Calculated properties

| formula | space group | system | method | remark | result | experiment |
|---|---|---|---|---|---|---|
| α-Co2Si | - | ferromagnetic (010) planes stacked antiferromagnetically | DFT (LDA) | doubtful: it includes the strain energy of another functional's geometry | relative energy (reference: run with ferromagnetic initial moments) 2.72 meV per Co atom | - |
| ZnTe | - | biaxial ε_∥ = -0.5%, (001) plane | HSE06@PBE | - | computed band gap 1.91 eV | unstrained ZnTe (F-43m): band gap = 2.2 eV (approximate) |
| monoclinic KO3Cl | - | - | DFT (LDA) | - | computed smallest direct gap 5.132 eV | band gap = 8.0 eV (reflection and photoemission yield spectra) |
| Ba2MnSn2O7 | P-421m | - | PBE+U | - | enthalpy of formation -2.40 eV atom⁻¹ | - |
| orthorhombic GaB3N3Sb | Pmm2 | - | r2SCAN+rVV10 | - | computed band gap 0.00 eV | - |
| c-BP | - | uniaxial strain ε = -0.5% along [111] | HSEsol | - | computed smallest direct gap 4.282 eV | BP (F-43m): smallest direct gap = 4.25 eV (film, photo- and electroreflectance) |
| Cr3FeSi4 | R3 | - | DFT-PBEsol | doubtful | largest atomic spin magnetic moment 0.787 μ_B | - |
| Tl2VCS | P-6m2 | - | DFT-PBE | doubtful: it includes the strain energy of another functional's geometry | enthalpy of formation 0.30 eV atom⁻¹ | - |
| rhombohedral HfAl2SrO6 | R32 | at 4.5 GPa | DFT (r2SCAN) | - | computed band gap 4.44 eV | - |
| rhombohedral BiSbSe3 | R3m | at 4 GPa | vdW-DF-cx | - | computed band gap 0.00 eV | - |
| AlN | Fm-3m | +1% uniaxial strain along [111] | DFT-PBEsol | - | volume 8.4 A^3/atom | unstrained AlN (P63mc): volume = 10.43 Å³/atom (diffraction) |
| trigonal Al3Ga5Se8 | P3m1 | biaxial ε_∥ = +1%, (0001) plane | PBE+D2 | - | computed smallest direct gap 0.993 eV | - |
| 15R-SiC | R3m | biaxial ε_∥ = -1%, (0001) plane | DFT (r2SCAN) | - | volume 10.1 A^3/atom | unstrained SiC (P3m1): volume = 10.34 Å³/atom (diffraction) |
| orthorhombic Ni2CoMn | Pmmm | - | CHGNet 0.3.0 (machine-learned potential) | - | volume 11.1 A^3/atom | - |
| B2 AlNi | Pm-3m | biaxial ε_∥ = +1.6%, (110) plane | DFT (r2SCAN) | - | computed band gap 0.00 eV | unstrained AlNi (CsCl structure, Pm-3m): band gap = 0 eV (metallic, no gap) |
| cubic WO3 | Pm-3m | - | DFT (r2SCAN) | - | bulk modulus K 255 GPa | WO3 (P21/c): bulk modulus = 27 GPa |
| ReTaS2Se2 | - | two-dimensional structure | DFT-PBEsol | - | enthalpy of formation -0.81 eV atom⁻¹ | - |
| orthorhombic GeSi3C4 | Pmm2 | biaxial ε_∥ = -1%, (001) plane | LAK | - | N(E) within ~0.2 eV of E_F 0.169 states/eV per atom | - |
| HfRuN2 | P-6m2 | - | rVV10 | doubtful | avg. Fermi velocity v_F 2.679 10⁵ m/s | - |
| Pd | - | - | DFT-PBEsol | - | elastic constant C44 74.46 GPa; ν_H 0.385; v_L (polycrystal) 4.745 km s⁻¹; aggregate shear-wave velocity V_S 2.054 km s⁻¹; Debye temperature (elastic) 283.1 K | C44 = 71.73 GPa (single crystal, 300 K), Poisson's ratio = 0.374, longitudinal speed of sound = 4540 m/s, or 4.54 km/s (fcc, 293 K), transverse speed of sound = 1.958 km/s (298 K, quasi-isotropic), Debye temperature = 271 K (calorimetric, low-temperature limit) |
| Ba2SnTiO6 | Amm2 | +1% uniaxial strain along [001] | DFT-PBE | - | hole effective mass (harmonic mean over directions) 1.099 mₑ | - |
| cubic FeSb3 | Im-3 | - | SevenNet-0 (machine-learned potential) | - | volume 23.9 A^3/atom | - |
| HfZrO4 | Pmmn | -1% biaxial strain in the (001) plane | revTPSS | - | CBM effective mass 0.93 mₑ | - |
| spinel Lu2CdS4 | - | - | DFT-PBE | - | computed smallest direct gap 1.187 eV | band gap = 2.5 eV (powder, 300 K, optical) |
| tetragonal CdSnO2 | P4mm | constrained to the SnZnO2 lattice | PBEsol+D3 | - | computed band gap 0.33 eV | - |
| Al4Sb3As | P-43m | - | PET-OMat-S (machine-learned potential) | - | bulk modulus K 52 GPa | - |
| YInN2 | P4/mmm | - | DFT-PBE | - | lattice constant a 3.411 Å; c-axis length 4.825 Å; density 6.853 g/cm^3; avg. NN distance r_NN 2.412 Å | - |
| Pb3CaI8 | - | two-dimensional structure | DFT-PBEsol | - | computed band gap 2.66 eV | - |
| IrMnSb | F-43m | on the lattice of NiMnSb | PBEsol+SOC | - | net magnetic moment μ 1.00 μB/atom | unstrained IrMnSb (C1_b half-Heusler, F-43m): saturation moment per atom = 1.27 μB |
| orthorhombic Sn8AuNi | C222 | biaxial ε_∥ = -2%, (001) plane | DFT-PBE | doubtful | N(E) within ~0.2 eV of E_F 0.408 states/eV per atom; strain energy per atom 7.575 meV per atom | - |
| TiWN | P31m | +2.4% biaxial strain in the (0001) plane, other dimensions held | DFT-PBE | - | N(E) within ~0.2 eV of E_F 0.458 states/eV per atom; strain energy per atom 25.61 meV per atom; avg. in-plane stress (+ = tension) 13.54 GPa | - |
| VSi | Amm2 | - | DFT (r2SCAN) | - | N(E) within ~0.2 eV of E_F 0.507 states/eV per atom; avg. Fermi velocity v_F 4.699 10⁵ m/s | - |